## rhombohedral MgSiN2 (space group R-3m)
HSE06@PBE results
calculated minimum direct energy gap: 6.657 eV
experiment: MgSiN2 (Pna21): smallest direct gap = 6.35 eV (film, optical transmittance)

## hexagonal InTe (space group P63/mmc)
LDA (VWN) results
remark: doubtful: it includes the strain energy of another functional's geometry
ΔE relative to C2/m: -4.80 meV per atom

## RuO4 (space group C2/c), at 4 GPa
vdW-DF-C09 results
V/N: 12 Å³ per atom

## CdCoO2 (space group Pmc21), spins alternating (100) planes
PBE+U results
remark: doubtful: it includes the strain energy of another functional's geometry
energy relative to the ferromagnetically initialized state: -23.02 meV per Co atom

## tetragonal SrMnBi2 (space group P4/nmm)
PBEsol results
largest local spin magnetic moment μ_spin: 3.717 Bohr magnetons
experiment: SrMnBi2 (I4/mmm): ordered moment = 3.75 μB (single crystal, for Mn, 10 K, single-crystal neutron diffraction)

## monoclinic ordered Cs0.5Rb0.5Cl4 (space group Pc), (100) biaxial strain, ε = -0.75%
AM05 results
calculated minimum direct energy gap: 2.481 eV

## monoclinic KH2PO3S (space group Cm), (100) biaxial strain, ε = +1%
rSCAN results
average electron effective mass: 0.46 m_0

## TlGaPAs (space group R3m)
PBE results
V/N: 26 Å³ per atom

## Mg5Se4Te (space group I-4m2)
PBEsol results
remark: without LO-TO splitting
top zone-centre optical mode: 317 cm⁻¹

## hexagonal HfRhGe (space group P-62m), uniaxial [0001] strain of +1%
PBE results
calculated band gap: 0.0 eV

## TiZrPTe2, sheet
PBE results
electronic density of states near the Fermi level (within about 0.2 eV): 0.452 states/eV per atom

## orthorhombic Mg15Eu4Cu4Al (space group Cmmm)
PBE+U results
total magnetic moment per atom: 1.2 Bohr magnetons per atom